| compound | symmetry | case | theory | remark | result | lab value |
|---|---|---|---|---|---|---|
| monoclinic ScSbO₄ | P2/c, no. 13 | - | SevenNet-l3i5+D3(BJ) (machine-learned potential) | - | shear modulus (VRH average) 76.28 GPa; modulus of elasticity (Hill average) 197.8 GPa; Poisson's ratio from the Hill-averaged bulk and shear moduli 0.297; polycrystalline longitudinal sound velocity 6.983 km s⁻¹; polycrystalline shear wave velocity 3.754 km s⁻¹; Debye temperature ΘD from the average sound velocity 548.2 K | - |
| tetragonal B₃N₂P | I4̄m2, no. 119 | under biaxial strain of +1.5% in the (110) plane | GAM | - | computed min. direct gap 1.826 eV | - |
| Al4NPSbAs | I-4 | - | DFT (r2SCAN) | - | harmonic mean of the directional hole effective masses 0.819 m_0 | - |
| tetragonal CoZn₃ | I4/mmm, no. 139 | in the CoPt₃ lattice | DFT (PBEsol) | - | lowest zone-centre optic mode frequency (negative when imaginary) 101.6 cm^-1 | - |
| rhombohedral BaB₂GeO₆ | R3̄, no. 148 | uniaxially strained by +1.5% along [0001], zero transverse strain | r2SCAN+D3(BJ) | - | ε(0) 9.8 | - |
| rock-salt ZrN | - | -2.4% [001] uniaxial strain | revTPSS | - | density of states N(E) averaged over approximately EF ± 0.2 eV 0.323 states/eV per atom; mean Fermi velocity ⟨vF⟩ 10.30 10⁵ m/s; elastic strain energy 13.52 meV per atom; uniaxial stress σ (positive in tension) -15.15 GPa | - |
| half-Heusler ZrPdSn | - | under biaxial strain of +2% in the (111) plane | DFT (r2SCAN) | without LO-TO splitting | top zone-centre optical mode 195 cm^-1 | - |
| monoclinic ordered Mg₀.₇₅Zn₀.₂₅SiO₃ | C2, no. 5 | - | HSE12s | - | computed bandgap energy 6.38 eV | - |
| orthorhombic CdTiO₃ | Cmc2₁, no. 36 | - | SCAN+rVV10 | - | computed min. direct gap 2.584 eV | CdTiO3 (Pnma): band gap 2.8 eV (powder, diffuse reflectance) |
| wurtzite ZnS | P63mc | -2.4% uniaxial strain along [11-20] | DFT (PBEsol) | without LO-TO splitting | top zone-centre optical mode 339 cm^-1 | unstrained ZnS (F-43m): highest zone-centre phonon 276.9 cm⁻¹ (inelastic neutron scattering at room temperature) |
| monoclinic Zn₂HgGe₃As₆ | C2, no. 5 | - | SevenNet-0 (machine-learned potential) | - | cell volume per atom 24.6 Å³/atom | - |
| tetragonal La₂Ni₃P₄ | P4̄m2, no. 115 | - | DFT (LDA) | - | density of states N(E) averaged over approximately EF ± 0.2 eV 0.389 states/eV per atom | - |
| bct Si | I4/mmm | +1.5% uniaxial strain along [001] | SCC-DFTB (tight binding) | - | computed bandgap energy 0.97 eV | unstrained Si (adamantine, Fd-3m): band gap 1.12 eV (300 K) |
| CuCdAlS3 | Cm | - | SOGGA | doubtful | harmonic mean of the directional hole effective masses 0.446 m_0 | - |
| cubic Zn₆HfO₈ | Fm3̄m, no. 225 | - | hybrid DFT (HSE06) | - | computed min. direct gap 2.943 eV; harmonic mean of the directional hole effective masses 0.845 m_0; shear modulus (VRH average) 59.97 GPa; modulus of elasticity (Hill average) 158.9 GPa; second-order elastic constant C11 201.6 GPa; second-order elastic constant C12 126.3 GPa | - |
| trigonal NiCuAl₂ | P3m1, no. 156 | - | DFT (PBEsol) | - | mean ρ0 × λ over crystal directions 9.605 10⁻¹⁶ Ω m²; in-plane ρλ product 10.08 10⁻¹⁶ Ω m²; ρλ along the c-axis 8.777 10⁻¹⁶ Ω m²; Poisson's ratio from the Hill-averaged bulk and shear moduli 0.332; polycrystalline longitudinal sound velocity 5.784 km s⁻¹; polycrystalline shear wave velocity 2.902 km s⁻¹ | - |